Compound & Symmetry & Method & Remark & Formation energy from the elements [eV atom⁻¹] & experiment \\
\hline
ZrSnPt2Se8 & C2/m & PET-OMat-S (machine-learned potential) & doubtful: it includes the strain energy of another functional's geometry & -0.6 & - \\
V5CN4 & R-3m & r2SCAN meta-GGA & - & -1.1 & - \\
MoNbCN & C2/m & r2SCAN meta-GGA & - & -0.6 & - \\
Au2CuBi & P4/mmm & PET-MAD-S 1.6 (machine-learned potential) & - & 0.1 & - \\
Zr4P3O & Cmmm & r2SCAN meta-GGA & - & -1.6 & - \\
Rh4CoAl5 & P4/mmm & HSE06 hybrid DFT & - & -1.2 & - \\
ordered Cs0.5K0.5HBr2 & I422 & WC & doubtful: it includes the strain energy of another functional's geometry & -1.2 & - \\
ordered In0.5Ga0.5Bi & Pmm2 & OFR2 & - & 0.1 & - \\
rutile TiO2 & P42/mnm & DFT (PBEsol) & - & -3.1 & formation enthalpy = -943.9 kJ/mol (298 K, CODATA review of thermochemical data) \\
Ca4Ir2RuPtN4 & Fmmm & DFT (PBEsol) & - & -0.7 & - \\
Ni5PdIn2 & I4/mmm & r2SCAN meta-GGA & - & -0.1 & - \\
Mg2HgZnTe4 & R3m & PET-OMat-S (machine-learned potential) & - & -0.6 & - \\